Computed values

Crystal, Symmetry, System, Theory, Remark, Result, experimental value
Al3B3N5As, Amm2, -, PET-OMAD-S (machine-learned potential), -, average volume per atom 11 Å3/atom, -
Fe₂GaO₄ (iron gallium oxide), Imma, "biaxial ε_∥ = +1.2%, (001) plane", MACE-MPA-0 (machine-learned potential), -, average volume per atom 11 Å3/atom, -
intermetallic NiFe, P4mm, -, LDA, -, ΔH_f 0.0 eV/atom, -
Sr₂Hf₂SiCl₅, Immm, "biaxial ε_∥ = -0.5%, (010) plane", MACE-MPA-0 (machine-learned potential), -, strain energy 0.313 meV per atom; mean in-plane normal stress in the tension-positive convention -0.406 GPa, -
SnSiS, P4/nmm, -, GGA-PBE, -, B_0 37 GPa, -
ordered Co₂Si₀.₂₅Ge₀.₇₅, Imm2, -, r²SCAN, -, electronic DOS in a window of about ±0.4 eV centered on the Fermi energy 0.960 states/eV per atom, -
MgCd2ZnO4, P3m1, -, GGA-PBEsol, -, average volume per atom 14 Å3/atom, -
Ta7NbC2N2, Pm, -2.4% biaxial strain in the (010) plane, r²SCAN, -, electronic DOS in a window of about ±0.4 eV centered on the Fermi energy 0.350 states/eV per atom; strain energy 27.66 meV per atom; mean in-plane normal stress in the tension-positive convention -14.07 GPa, -
ordered Cd₀.₅Zn₀.₅S, P3m1, -, GGA-PBEsol, -, elastic stiffness coefficient c33 127.5 GPa; elastic stiffness coefficient c44 19.96 GPa; Poisson's ratio (Voigt–Reuss–Hill average) 0.345; polycrystalline longitudinal sound velocity 4.637 km/s; polycrystalline transverse sound velocity 2.257 km/s; elastic-constant Debye temperature T_D 269.7 K, -
ordered W₀.₂₅Mo₀.₇₅O₃, Pm, -, r²SCAN+rVV10, -, ΔH_f -2.1 eV/atom, -
LaAlTe3, I-4m2, -, GGA-PBEsol, -, average volume per atom 36 Å3/atom, -
HfVO₄ (hafnium vanadium oxide), P-4m2, -, GGA-PBE, -, ΔH_f -2.8 eV/atom, -
zincblende Si₀.₅Ge₀.₅, -, P = 2 GPa, r²SCAN, -, ρ 4.016 g/cc; nearest-neighbor distance averaged over all atoms 2.382 angstrom; shortest interatomic distance involving Si 2.382 angstrom, -
Cr₂CO, R-3m, in the unit cell of V₂CO, GGA-PBE, -, electronic DOS in a window of about ±0.2 eV centered on the Fermi energy 0.943 states/eV per atom; average Fermi velocity 1.924 10⁵ m/s; degree of spin polarisation around E_F 65.94 %; max. atomic spin moment m_s 1.629 Bohr magnetons, -
ordered W₀.₅Mo₀.₅, Cmmm, "biaxial ε_∥ = +0.8%, (100) plane", GGA-PBEsol, without LO-TO splitting, highest Γ-point phonon frequency 243 cm^-1, -
Cu₄In₃AlO₈ (copper indium aluminum oxide), P2/m, -, r²SCAN, -, lattice parameter along the a axis 5.560 angstrom; b-axis length 3.183 angstrom; lattice parameter c 11.67 angstrom; ρ 6.128 g/cc; nearest-neighbor distance averaged over all atoms 1.907 angstrom; conventional unit-cell parameter β 98.73 degrees, -
Ti₂NbN₃ (titanium niobium nitride), P-3m1, "ε_[0001] = +0.75%, uniaxial", BLYP, -, electronic DOS in a window of about ±0.2 eV centered on the Fermi energy 0.495 states/eV per atom; strain energy 0.579 meV per atom; uniaxial stress σ (positive in tension) 2.383 GPa, -
cubic perovskite SnHfO₃, -, P = 3 GPa, PET-OMAD-S (machine-learned potential), -, average volume per atom 14 Å3/atom, -
beta-LiAl, Fd-3m, -, LDA, -, ΔH_f -0.2 eV/atom, formation enthalpy = -48.1 kJ/mol (298 K)
intermetallic Y₂CoGa₈, P4/mmm, "biaxial ε_∥ = +2.4%, (110) plane", r²SCAN+SOC, -, average volume per atom 18 Å3/atom, -
ferroelectric LiNbO₃, R3c, "biaxial ε_∥ = -1.5%, (0001) plane", MACE-MPA-0 (machine-learned potential), -, average volume per atom 11 Å3/atom, unstrained LiNbO3 (R3c): volume = 10.62 Å³/atom (diffraction)
YScIn2N4, R-3m, R-3m order with 33% unlike pairs, PET-MAD-S 1.6 (machine-learned potential), -, ΔH_f -1.0 eV/atom, -
ZrN, P63/mmc, -, PET-OMat-S (machine-learned potential), -, average volume per atom 12 Å3/atom, ZrN (Fm-3m): volume = 11.99 Å³/atom (diffraction)
SnSi₂ (tin silicide), Imma, "[100], [001] shear strain component = +1.5%", SevenNet-l3i5 (machine-learned potential), -, strain energy 0.682 meV per atom; shear stress component 0.589 GPa, -